DFT results

When Ba₂LaTaO₆ (space group Fm3̄m, #225) is calculated with rev-vdW-DF2 (remark: doubtful: it includes the strain energy of another functional's geometry), the E_form is -3.32 eV per atom.

In the lab, unstrained Ag3PS4 (Pmn21) shows an optical gap of 2.43 eV (at room temperature, by diffuse reflectance). We ran optB88-vdW on silver tetrathiophosphate (space group Pmn2₁, #31) ((100) biaxial strain, ε = +1%) and found that its calculated Eg^dir is 0.932 eV.

We ran r2SCAN on Nb₂Cr₃Mo (space group R3̄m, #166) ((0001) biaxial strain, ε = -0.5%) and found that its cell length a is 4.936 angstrom, its lattice parameter c is 12.43 angstrom, its calculated density is 8.319 g/cm3, its average nearest-neighbour interatomic distance is 2.619 angstrom, its minimum first-shell coordination distance d_min of Nb is 2.900 angstrom and its longest Nb–neighbour distance in the first coordination sphere is 3.053 angstrom.

We ran r2SCAN on strontium scandate (space group P2₁/m, #11) and found that its modulus of rigidity (Hill average) is 60.82 GPa, its Young's modulus E in the Hill approximation is 157.3 GPa, its νH is 0.293, its longitudinal sound velocity vl (polycrystalline) is 7.078 km/s and its shear sound speed (polycrystalline) is 3.830 km/s.

We ran PBEsol on Au2Sb (space group Fm-3m) and found that its density of states within about 0.2 eV of the Fermi energy is 0.339 states/eV per atom and its ⟨vF⟩ is 8.646 10⁵ m/s.

We ran r2SCAN on Au₂MgSiO₄ (space group C2/m, #12) (remark: doubtful) and found that its static dielectric constant κ is 13.0.

When Fe₂CoSn (space group F4̄3m, #216) is calculated with AM05, the magnetic moment is 1.31 Bohr magnetons per atom.

When Tl₂MgSiS₄ (space group I4̄2m, #121) is calculated with vdW-DF-C09, the E_form is -0.94 eV per atom.